| Compound | Space group | Case | Functional | Remark | Result | lab value |
|---|---|---|---|---|---|---|
| In4NP2As | #156 | - | hybrid DFT (HSE06) | - | elastic stiffness c44 28.58 GPa; ν (Hill average) 0.311; estimated Vickers hardness (empirical correlation) 4.788 GPa; longitudinal wave velocity of the polycrystalline aggregate 4.643 km/s; polycrystalline transverse sound velocity 2.432 km/s; ΘD (elastic) 282.2 K | - |
| Zn2CdBe2S5 | #160 | (11-20)-plane biaxial strain: +3% | MACE-MPA-0 (machine-learned potential) | - | volume 19.6 Å³ per atom | - |
| CuTaHf | #129 | - | DFT (r2SCAN) | - | lowest optical-branch frequency at the BZ center (negative for an imaginary mode) 68.93 cm⁻¹ | - |
| CdGe2O2Br2 | #12 | - | r²SCAN+rVV10 | - | crystal density 5.177 g/cm^3; average nearest-neighbor distance 2.203 Å; length of lattice vector a 12.47 Å; unit-cell parameter b 3.621 Å; lattice constant c 7.935 Å; interaxial angle β in the conventional cell 126.4 ° | - |
| CdLi2I4 | #111 | (001)-plane biaxial strain: -1.2% | r²SCAN+D3(BJ)-ATM | - | volume 35.7 Å³ per atom | - |
| FeTi3Co4 | #229 | - | EAM (force field) | - | lowest optical-branch frequency at the BZ center (negative for an imaginary mode) 32.78 cm⁻¹ | - |
| HfS3 | #11 | - | SOGGA11-X | - | calculated band gap 3.68 eV | band gap 1.95 eV |
| AuS2Br | #20 | - | r²SCAN+D4 | - | lowest optical-branch frequency at the BZ center (negative for an imaginary mode) 34.36 cm⁻¹ | - |
| GaAgZr4 | #97 | - | HISS | without LO-TO splitting | highest optical phonon frequency at Γ 272 cm⁻¹ | - |
| MoGe2C3 | #156 | in the unit cell of MoSi2C3 | hybrid DFT (HSE06) | - | calculated band gap 0.00 eV | - |
| Al4CdP4Te | #160 | under uniaxial strain of -1% in the [11-20] direction | SevenNet-0 (machine-learned potential) | - | strain energy 0.537 meV per atom; stress along the uniaxial loading direction (positive for tension) -0.737 GPa | - |
| WTa2CO2 | #38 | - | DFT (r2SCAN) | - | formation energy from the elements -1.00 eV atom⁻¹ | - |
| InCoSi | #11 | (010)-plane biaxial strain: +3%, cell clamped out of plane | DFT (r2SCAN) | without LO-TO splitting | highest optical phonon frequency at Γ 371 cm⁻¹ | - |
| AlBa | #74 | - | DFT (PBEsol) | - | length of lattice vector a 3.982 Å; unit-cell parameter b 5.654 Å; lattice constant c 11.24 Å; crystal density 4.314 g/cm^3; average nearest-neighbor distance 3.092 Å | AlBa (phase not stated): density 3.924 g/cm³ (X-ray density) |
| ordered Rb0.5Na0.5Mg0.5Zn0.5As | #25 | - | vdW-DF2 | - | ΔH_mix relative to RbNaMg2As2 (P4mm) and RbNaZn2As2 (P4mm) -16.35 meV per atom | - |
| ordered Ta0.5Nb0.5Co3Al2 | #139 | (001)-plane biaxial strain: -2.25%, cell clamped out of plane | r²SCAN+rVV10 | - | density of states within about 0.4 eV of the Fermi energy 0.439 states/eV per atom; strain energy 20.36 meV per atom; mean in-plane stress σ∥ (positive = tensile) -12.55 GPa | - |
| BI3 | P63/m | at 6 GPa | HSE06+D3 | - | volume 28.5 Å³ per atom | BI3 (P63/m) at ambient pressure: volume 38.96 Å³/atom (diffraction) |
| ordered In0.25Ga0.5Al0.25Sb | #82 | - | DSH | - | calculated band gap 1.02 eV | - |
| SnGeSi | #164 | (0001)-plane biaxial strain: +4.5%, cell clamped out of plane | DFT (r2SCAN) | - | average nearest-neighbor distance 2.509 Å; shortest Si–neighbor distance in the first coordination shell 2.427 Å; distance from silicon to the furthest atom in its first coordination sphere 2.601 Å | - |
| Hg5CdS4Te2 | #156 | - | DFT (PBEsol) | - | elastic stiffness c44 12.03 GPa; ν (Hill average) 0.374; longitudinal wave velocity of the polycrystalline aggregate 3.080 km/s; polycrystalline transverse sound velocity 1.381 km/s; ΘD (elastic) 152.6 K | - |
| RhAgS2 | #160 | - | PBEsol+DMFT | - | max. long-lived d moment (PM state) 0.009 Bohr magnetons; maximum instantaneous local moment of a d shell 1.166 Bohr magnetons | - |
| ordered Hf0.25Zr0.75Cl2 | #160 | - | optB88-vdW | - | formation energy from the elements -1.90 eV atom⁻¹ | - |
| SrNaAs | #216 | - | DFT (PBEsol) | without LO-TO splitting | highest optical phonon frequency at Γ 168 cm⁻¹ | - |
| sphalerite ZnSe | - | under uniaxial strain of +3% in the [111] direction | GAM | - | strain energy 5.246 meV per atom; stress along the uniaxial loading direction (positive for tension) 2.349 GPa | - |
| wurtzite CdO | - | under uniaxial strain of +2% in the [1-100] direction, other dimensions fixed | DFT (PBEsol) | - | lowest optical-branch frequency at the BZ center (negative for an imaginary mode) 57.51 cm⁻¹ | - |
| Sn6SiO8 | #216 | - | MACE-MPA-0 (machine-learned potential) | - | arithmetic mean of the Voigt and Reuss shear moduli 11.03 GPa; aggregate Young's modulus Y (VRH) 28.86 GPa; elastic stiffness c11 32.33 GPa; elastic stiffness c12 21.58 GPa; elastic stiffness c44 17.76 GPa; ν (Hill average) 0.309 | - |
| InAsO4 | #88 | - | DFT (PBEsol) | - | static dielectric constant 16.7 | - |
| Cu5Pd | #189 | in the unit cell of PdZn5 | DFT (PBEsol) | - | c-axis resistivity–mean free path product 9.532 10⁻¹⁶ Ω m² | - |
| Ta3S2 | I4/mmm | - | HSE06+D3(BJ) | - | arithmetic mean of the Voigt and Reuss shear moduli 107.7 GPa; aggregate Young's modulus Y (VRH) 274.2 GPa; elastic stiffness c11 398.7 GPa; elastic stiffness c12 156.2 GPa; elastic stiffness c13 94.78 GPa; elastic stiffness c33 341.3 GPa | - |
| ordered Mg0.25Cd0.75S0.75Se0.25 | #156 | pressure: 1 GPa | PET-MAD-S 1.6 (machine-learned potential) | without LO-TO splitting | highest optical phonon frequency at Γ 329 cm⁻¹ | - |
| FeCaSrBaO5 | #44 | pressure: 4 GPa | DFT (r2SCAN) | - | density of states within about 0.2 eV of the Fermi energy 0.287 states/eV per atom; spin polarization near EF 99.23 %; largest single-site spin moment (m_max) 3.325 Bohr magnetons | - |
| Au2ScMg | #225 | - | r²SCAN-L | - | density of states within about 0.2 eV of the Fermi energy 0.533 states/eV per atom; mean Fermi velocity ⟨vF⟩ 7.048 10⁵ m/s | - |